Calculated properties

GaAl2BP4 (11-20) (P3m1), 3.7 Å film by HSE06 => computed smallest direct gap 2.084 eV
Ag2In2GeO6 (C2/m) by HSE06 => computed band gap 1.96 eV
HfZr3N4 (hafnium zirconium nitride) (P-6m2) by vdW-DF-cx => density of states within about 0.4 eV of the Fermi level 0.271 states/eV per atom
CdZn4Te5 (cadmium zinc telluride) (Cm), (010) slab, 6.5 Å film by HSE06 => electron affinity 3.31 eV
AgAuS2 (C2/m), (010) surface, 3.6 Å film by HISS (remark: doubtful: it includes the strain energy of another functional's geometry) => surface energy 0.70 J/m²
GdH2O2Cl (P2_1/m) by PBEsol+SOC (remark: doubtful) => largest spin moment on one atom 6.754 μB, largest orbital moment on one atom, in size 0.014 μB
TaMoS2Te2 (Pm), sheet, 3 layers by LDA (remark: doubtful) => work function 5.08 eV
barium disulfide (BaS2) (C2/c) by HSE06@PBE => computed band gap 2.51 eV [experimental value: BaS2 (C2/c): band gap = 2.72 eV (nanostructure, diffuse reflectance)]
intermetallic Ba2Ag3In4Ga (C222), Pb_In (site 3 of 3), 1 in 12 by vdW-DF3-opt1 => density of states within about 0.4 eV of the Fermi level 0.554 states/eV per atom
Na3LiTi4Ir4Sn4 (P-43m) by MACE-MPA-0 (machine-learned potential) => bulk modulus 133 GPa
Mo2Si3C5 (Cm) by PBEsol => density of states within about 0.4 eV of the Fermi level 0.400 states/eV per atom
silicon disulfide (SiS2) (P2_1/c), Ga_Si, 1 in 12 by HSE06+D3(BJ) => computed widest gap near the Fermi level 3.131 eV, computed gap between filled and empty levels 0.574 eV, net spin moment of the cell 1 μB, largest spin moment on one atom 0.457 μB
USbTe (P4/nmm), V_Sb^0, 24-atom cell by BEEF-vdW (remark: doubtful) => net spin moment of the cell 22.11 μB
intermetallic MnFeCoNi (11-20) (P3m1), 4.9 Å film by HSE06 => density of states within about 0.2 eV of the Fermi level 0.281 states/eV per atom, spin polarisation near the Fermi level -17.84 %, largest spin moment on one atom 4.160 μB
MgIn2 (P-62m), (10-10) surface, 9.7 Å film by PET-OMAD-S (machine-learned potential) => surface energy 0.55 J/m²
intermetallic CrMn2Ni (110) (Fm-3m), 8.0 Å film by PBEsol (remark: doubtful) => mean distance to the nearest neighbour 2.407 Å, distance between the film's outermost nuclei 6.343 Å, shortest distance between two atoms 2.356 Å
Ba2SrGe6 (barium strontium germanide) (Immm) by GAM (remark: doubtful: it includes the strain energy of another functional's geometry) => energy of formation -0.17 eV per atom
strontium mononitride (SrN) (C2/m) by HSE06 (remark: doubtful: it includes the strain energy of another functional's geometry) => energy of formation -0.42 eV per atom
CoPS (P21/c), (010) surface, 13.4 Å film by r2SCAN => ionization potential 5.13 eV
Ta4NbC5 (I4/m), (001) surface, 6.7 Å film by PBEsol => density of states within about 0.2 eV of the Fermi level 0.343 states/eV per atom
FeSi-type ruthenium monosilicide by SG4 => computed widest gap near the Fermi level 0.250 eV, computed gap between filled and empty levels 0.250 eV [experimental value: band gap = 0.31 eV (activated resistivity)]
TiSn3S7Se (Pm) by r2SCAN+D3(BJ) => energy of formation -0.76 eV per atom
FePdAl2 (P4/mmm) by PBEsol => energy of formation -0.68 eV per atom
BiAsSe (110) (Pnma), 7.0 Å film by r2SCAN => ionization potential 4.82 eV